LaN3O6 (space group R3m), under biaxial strain of -3.6% in the (0001) plane, other dimensions fixed / GGA-PBEsol / calculated bandgap energy: 2.2 eV
SnWS4 (space group P-6m2) / LDA / formation energy from the elements: -0.6 eV per atom
cubic cesium lead tribromide (space group Pm-3m) / LDA / average electron effective mass: 0.17 mₑ
Ni3Ga2Sb2 (space group C2/m) / PET-OMat-S (machine-learned potential) / V/N: 17 A^3/atom
BaPbHf2O6 (space group Amm2) / rSCAN / calculated minimum direct energy gap: 4.427 eV
AgAl (space group P-6m2), biaxially strained by +1.6% in the (0001) plane / GGA-PBEsol / DOS within ~0.2 eV of EF: 0.251 states/eV per atom / ⟨vF⟩: 9.665 10⁵ m/s / total energy per atom referenced to zero strain: 4.766 meV atom⁻¹ / ⟨σ∥⟩ (tension positive): 2.775 GPa
WZrS2Te2 (space group P3m1) / rVV10 / formation energy from the elements: -0.7 eV per atom
SnGeSiS6 (space group Cc), biaxially strained by -2% in the (001) plane / PET-OMat-S (machine-learned potential) / total energy per atom referenced to zero strain: 2.471 meV atom⁻¹ / ⟨σ∥⟩ (tension positive): -0.748 GPa
alpha-vanadia (space group Pmmn), under biaxial strain of -3.6% in the (001) plane, other dimensions fixed / r²SCAN / average nearest-neighbor distance: 1.679 Å / shortest V–X distance (X in the first shell): 1.588 Å / longest V–X distance (X = first-shell neighbor): 1.995 Å
CsCl-type LaAg / GGA-PBE / bulk modulus: 51 GPa; vs measured: bulk modulus = 48.9 GPa (270 K, from measured elastic constants)
MnFeCo6 (space group P4/mmm) / MACE-MPA-0 (machine-learned potential) / V/N: 11 A^3/atom
rock-salt NbC (space group Fm-3m) / GGA-PBE / V/N: 11 A^3/atom; vs measured: volume = 11.16 Å³/atom (diffraction)
InAlN2 (space group P3m1), +0.75% [0001] uniaxial strain / LDA (remark: doubtful) / average high-frequency dielectric constant: 6.355
orthorhombic MgGeN2 (space group Pna21) / GGA-PBEsol (remark: without LO-TO splitting) / top zone-centre optical mode: 772 cm^-1
GeSi5N8 (space group Pm), biaxially strained by -2.25% in the (100) plane / LDA / calculated minimum direct energy gap: 4.453 eV
Si3GeO8 (space group R-3), biaxially strained by -1.5% in the (0001) plane / GGA-PBEsol (remark: doubtful) / harmonic mean of the directional hole effective masses: 1.321 mₑ